w-AlN, under biaxial strain of +1.6% in the (10-10) plane, other dimensions fixed / GGA-PBEsol / mean nearest-neighbour distance: 1.907 Å / smallest first-neighbour distance of nitrogen: 1.907 Å / d_max from N to its first coordination shell: 1.926 Å
B2 RuAl, constrained to the RuGa lattice / GGA-PBE / mean nearest-neighbour distance: 2.623 Å / average distance from the Al site to its 8 nearest neighbors: 2.623 Å
ordered Zr0.5Ti0.5N in P-6m2, (0001) biaxial strain, ε = +0.75% / PET-OMAD-S (machine-learned potential) / lowest zone-center optical phonon frequency (negative if imaginary): 195.3 cm-1
alpha-GeTe in R3m / GGA-PBEsol / computed band gap: 0.4 eV; vs measured: band gap 0.6 eV (distorted rock salt)